{"compound": "Cd4EuPd", "space_group": "Cmcm", "method": "PBE+U", "a [angstrom]": 4.518, "lattice parameter b [angstrom]": 16.94, "unit-cell parameter c [angstrom]": 7.756}
{"compound": "GeIr4Si3", "space_group": "R3", "method": "DFT-LDA", "remark": "doubtful", "DOS within ~0.2 eV of EF [states/eV per atom]": 0.105}
{"compound": "hexagonal boron nitride", "method": "rev-vdW-DF2", "Voigt–Reuss–Hill shear modulus [GPa]": 92.93, "Young's modulus E in the Hill approximation [GPa]": 227.8, "relative total energy (P-6m2 phase taken as zero) [meV atom⁻¹]": 2.36, "polycrystalline Poisson's ratio ν (Hill average)": 0.226, "lab value": "Young's modulus = 33.73 GPa (α, ceramic, 298 K, hot-pressed, perpendicular to pressing direction), Poisson's ratio = 0.1 (hexagonal, ceramic, hot isostatically pressed, porosity up to 2%); BN (zincblende, F-43m): shear modulus = 399 GPa (single crystal, Brillouin scattering)"}
{"compound": "rutile germanium dioxide", "space_group": "P42/mnm", "method": "r2SCAN meta-GGA", "atomic volume [Å3/atom]": 9.4, "lab value": "volume = 9.23 Å³/atom (diffraction)"}
{"compound": "Mo2NbS8Ti", "space_group": "P3m1", "system": "-1% uniaxial strain along [1-100]", "method": "PBE+D3(BJ)", "DOS within ~0.4 eV of EF [states/eV per atom]": 0.296, "elastic strain energy [meV atom⁻¹]": 1.117, "σ (uniaxial, tension positive) [GPa]": -1.807}
{"compound": "CHfN4V4", "space_group": "R3m", "method": "MACE-MPA-0 (machine-learned potential)", "remark": "without LO-TO splitting", "highest phonon wavenumber at q = 0 (without LO–TO splitting) [1/cm]": 547}
{"compound": "AsCsI2Sr2", "space_group": "P-6m2", "method": "DFT (PBEsol)", "compression modulus [GPa]": 23}
{"compound": "niobium", "method": "WC", "DOS within ~0.2 eV of EF [states/eV per atom]": 1.489, "⟨vF⟩ [10⁵ m/s]": 5.684}
{"compound": "C3HfSi2", "space_group": "P3m1", "system": "on the lattice of TiSi2C3", "method": "DFT-LDA", "computed minimum direct energy gap [eV]": 0.896}
{"compound": "GePt2", "space_group": "P63/mmc", "system": "at 1.5 GPa", "method": "DFT (PBEsol)", "DOS within ~0.2 eV of EF [states/eV per atom]": 0.539}
{"compound": "GeSi9", "space_group": "Cm", "system": "at 1.5 GPa", "method": "DFT (PBEsol)", "me* [m_0]": 0.26}
{"compound": "Co2Ni2SiGe", "space_group": "Pm", "system": "+1.5% uniaxial strain along [001]", "method": "DFT (PBE)", "DOS within ~0.4 eV of EF [states/eV per atom]": 0.791, "elastic strain energy [meV atom⁻¹]": 1.560, "σ (uniaxial, tension positive) [GPa]": 2.805}
{"compound": "zinc-blende GeSi", "space_group": "F-43m", "method": "revPBE", "remark": "doubtful: it includes the strain energy of another functional's geometry", "relative total energy (Cm phase taken as zero) [meV atom⁻¹]": 9.50}
{"compound": "Co2F8La", "space_group": "I-42m", "method": "r2SCAN meta-GGA", "largest local magnetic moment (spin contribution) [μB]": 3.050}
{"compound": "HfWN", "space_group": "Cm", "method": "AM05", "DOS within ~0.2 eV of EF [states/eV per atom]": 0.326}
{"compound": "AlGaIn2N4", "space_group": "Pc", "system": "-0.8% biaxial strain in the (001) plane", "method": "DFT (PBEsol)", "a [angstrom]": 5.672, "lattice parameter b [angstrom]": 6.631, "unit-cell parameter c [angstrom]": 5.734, "mass density [g/cm^3]": 6.198, "avg. NN distance rNN [angstrom]": 1.966, "shortest N nearest-neighbour distance [angstrom]": 1.890}
{"compound": "Sn2GeSiO8", "space_group": "I-4", "system": "-0.75% biaxial strain in the (100) plane", "method": "rigid-ion Morse (force field)", "atomic volume [Å3/atom]": 10.4}
{"compound": "YV2CoH6", "space_group": "Amm2", "method": "DFT-LDA", "mass density [g/cm^3]": 5.588, "avg. NN distance rNN [angstrom]": 1.710, "a [angstrom]": 4.408, "lattice parameter b [angstrom]": 3.309, "unit-cell parameter c [angstrom]": 10.42, "avg. NN distance at the Y site (7 neighbors) [angstrom]": 2.183}
{"compound": "CaS4Zn3", "space_group": "Amm2", "method": "HSE06@PBE", "computed minimum direct energy gap [eV]": 3.027}
{"compound": "NaO10Sr2Ta3", "space_group": "P4/mmm", "method": "DFT (PBE)", "me* [m_0]": 0.42}
{"compound": "Zr2TiN3", "space_group": "P-3m1", "method": "DFT (PBEsol)", "compression modulus [GPa]": 273}
{"compound": "Ge2IrNiPd2", "space_group": "P-6m2", "method": "DFT (PBEsol)", "mass density [g/cm^3]": 12.14, "avg. NN distance rNN [angstrom]": 2.489, "a [angstrom]": 4.160, "unit-cell parameter c [angstrom]": 5.560, "avg. NN distance at the Ir site (3 neighbors) [angstrom]": 2.402}
{"compound": "manganese disulfide", "space_group": "Fd-3m", "method": "DFT-LDA", "remark": "doubtful: it includes the strain energy of another functional's geometry", "relative total energy (Pnnm phase taken as zero) [meV atom⁻¹]": 218.2}
{"compound": "CdS3Zn2", "space_group": "P3m1", "system": "-1.2% uniaxial strain along [1-100]", "method": "revPBE+D3(BJ)", "mh* (harmonic average over directions) [m_0]": 0.532}